Calculations on Si3BC3S (space group No. 164) with HSE06 yield a theoretical band gap of 1.9 eV.

Calculations on CsSrSi2NH6F22 (space group No. 1) (start: r²SCAN) with GW (G₀W₀@r2SCAN) yield a theoretical band gap of 10.8 eV.

Calculations on RhSeF (space group No. 186) with HSE06 yield a theoretical band gap of 2.3 eV.

Calculations on PtGaAl (space group No. 64) with r²SCAN yield a theoretical band gap of 0.0 eV.

Calculations on CuFeO(AsO4) (space group No. 58) with HSE06 yield a theoretical band gap of 3.7 eV.

Calculations on VOF (space group No. 62) with r2SCAN+U yield a theoretical band gap of 1.6 eV.

Calculations on Zr7O10(NO)F9 (space group P3c1) with HSE06 yield a theoretical band gap of 1.4 eV.

With GW (G₀W₀@r2SCAN), we obtain for LiScTe2 (space group No. 164) (start: r²SCAN) a theoretical band gap of 1.6 eV.

With HSE06, we obtain for Li2SrF4 (space group No. 82) a theoretical band gap of 9.4 eV.

Calculations on Fe2NiPdAl4 (space group No. 166) with r2SCAN+rVV10 yield a theoretical band gap of 0.0 eV.

With r2SCAN+rVV10, we obtain for Mg5P3 (space group No. 166) a theoretical band gap of 0.0 eV.

With r²SCAN, we obtain for Ce4Os3 (space group No. 12) a theoretical band gap of 0.0 eV.

With HSE06, we obtain for NaLi5S3 (space group No. 44) a theoretical band gap of 4.4 eV.

Calculations on Sr5Sn2Ge (space group Ima2) with r²SCAN yield a theoretical band gap of 0.0 eV.

Experiment gives NaFe4Sb12 (Im-3) a band gap of 0 eV (a metal, no gap). Calculations on NaFe4Sb12 (space group R3) with r²SCAN yield a theoretical band gap of 0.0 eV.

Experiment gives MgTe (phase not stated) a band gap of 3.5 eV (approximate value). Calculations on rock-salt MgTe with HSE06 yield a theoretical band gap of 1.1 eV.

Calculations on ZrAs2O5 (space group C2/c) with r2SCAN+rVV10 yield a theoretical band gap of 3.5 eV.

Measurements on SbAsS3 (amorphous) find an optical gap of 1.93 eV (film, 298 K, indirect allowed Tauc fit, as-prepared, optical transmission). With HSE06, we obtain for SbAsS3 (space group Pnma) a theoretical band gap of 1.9 eV.

With r2SCAN+rVV10, we obtain for MnAl2Te4 (space group No. 164) a theoretical band gap of 0.4 eV.

Experimentally, BeTe (F-43m) has a band gap of 2.8 eV (zinc blende, 300 K, indirect, optical reflection). With HSE06, we obtain for zinc-blende BeTe a theoretical band gap of 2.7 eV.

With r2SCAN+rVV10, we obtain for AgNiPS4 (space group No. 12) a theoretical band gap of 1.1 eV.

Calculations on PI3 (space group No. 173) with r²SCAN yield a theoretical band gap of 2.4 eV.

With r2SCAN+U, we obtain for Cu5FeSc4Al2O13 (space group P-6m2) a theoretical band gap of 1.1 eV.

In the lab, NbO2 (distorted rutile, body-centred tetragonal, I41/a) shows a band gap of 0.85 eV (film, optical absorption). Calculations on NbO2 (space group I41/a) with HSE06 yield a theoretical band gap of 1.3 eV.

In experiments on LaAlO3 (perovskite), the band gap is 5.6 eV (d-state bandgap). With r²SCAN, we obtain for LaAlO3 (space group P-1) a theoretical band gap of 4.8 eV.

With HSE06, we obtain for MgBeH4 (space group No. 88) a theoretical band gap of 4.7 eV.

With r²SCAN, we obtain for TmCrGe (space group No. 38) (remark: 4f levels left out) a theoretical band gap of 0.0 eV.

Calculations on AgMn2AlTe4 (space group No. 121) with r2SCAN+rVV10 yield a theoretical band gap of 1.8 eV.

With r2SCAN+rVV10, we obtain for SnMo2O7 (space group No. 13) a theoretical band gap of 1.1 eV.

Calculations on SrGa2O3Se (space group P-31c) with r2SCANh yield a theoretical band gap of 3.7 eV.

Calculations on La3Mg4Sb5O21 (space group No. 1) with r2SCAN+U yield a theoretical band gap of 2.6 eV.

Calculations on RaGeF6 (space group No. 216) with HSE06 yield a theoretical band gap of 8.8 eV.